Computed values

Ruddlesden–Popper Sr3Ti2O7 (I4/mmm) by HSE06 -> theoretical widest band gap in the vicinity of the Fermi level 3.470 eV, theoretical energy separation between the highest filled and lowest empty states 3.470 eV [experimental value: band gap 3.14 eV (powder, UV-visible diffuse reflectance)]
Ba2AuO2Cl (#166), Se_Cl defect, substituted fraction x = 1/7 by DD-RSH-CAM -> theoretical widest band gap in the vicinity of the Fermi level 3.671 eV, theoretical energy separation between the highest filled and lowest empty states 1.466 eV, M_tot per cell 1 μB, maximum atom-resolved spin moment 0.749 μB
ordered In0.5Al0.5BN2 (#25) by PBE0-1/3 -> theoretical widest band gap in the vicinity of the Fermi level 4.964 eV, theoretical energy separation between the highest filled and lowest empty states 4.964 eV
MgZn5S2Se4 (#8) by LAK -> theoretical widest band gap in the vicinity of the Fermi level 2.613 eV, theoretical energy separation between the highest filled and lowest empty states 2.613 eV
MgAl2O4 (I41/amd) by DD-PBE0 -> theoretical widest band gap in the vicinity of the Fermi level 8.707 eV, theoretical energy separation between the highest filled and lowest empty states 8.707 eV
ordered Sn0.25Ge0.5Si0.25Se2 (#3), Cl_Se defect (next to 1 Si and 1 Sn), substituted fraction x = 1/16 by GW (G0W0@r2SCAN) -> theoretical widest band gap in the vicinity of the Fermi level 1.101 eV, theoretical energy separation between the highest filled and lowest empty states 1.101 eV
SrH2O2 (#62), K_Sr defect, substituted fraction x = 1/8 by HISS -> theoretical widest band gap in the vicinity of the Fermi level 5.838 eV, theoretical energy separation between the highest filled and lowest empty states 0.553 eV, M_tot per cell 1 μB, maximum atom-resolved spin moment 0.214 μB
Rb2KCu3As2 (rubidium potassium copper arsenide) (#166), neutral Rb_i defect, calculated in a cell of 32 atoms by r2SCAN -> theoretical widest band gap in the vicinity of the Fermi level 1.436 eV, theoretical energy separation between the highest filled and lowest empty states 0.000 eV